Formula & Symmetry & Case & measured & Theory & Result \\
\hline
full-Heusler MnPd2Sn & - & - & - & HSE06 & softest optical mode frequency at q = 0 (negative if unstable) 99.28 cm-1 \\
Ca2AgIn & Fm-3m & - & - & HSE12s & calculated E_gap 0.0 eV \\
SrCu2SiS3Se & P1 & - & - & PET-MAD-S 1.6 (machine-learned potential) & formation energy from the elements -1.0 eV atom⁻¹ \\
La3YSe8 & Cm & - & - & HSE06 & calculated E_gap 1.8 eV \\
Nb3In & Pm-3n & at 6 GPa & Nb3In (Pm-3n) at ambient pressure: volume 18.64 Å³/atom (diffraction) & HSEsol+SOC & cell volume per atom 17 A^3/atom \\
ZrTi2Ag3Zn3In3 & Cmm2 & - & - & MACE-MPA-0 (machine-learned potential) & formation energy from the elements -0.1 eV atom⁻¹ \\
FeCu2Ga4 & I4/mmm & on the lattice of FeCu2Al4 & - & HSE06 & spin polarization near the Fermi level 0.93 %; largest local magnetic moment (spin contribution) 2.202 μ_B \\
Pt2B & Pnnm & - & - & r2SCAN & elastic Debye temperature θD 273.8 K \\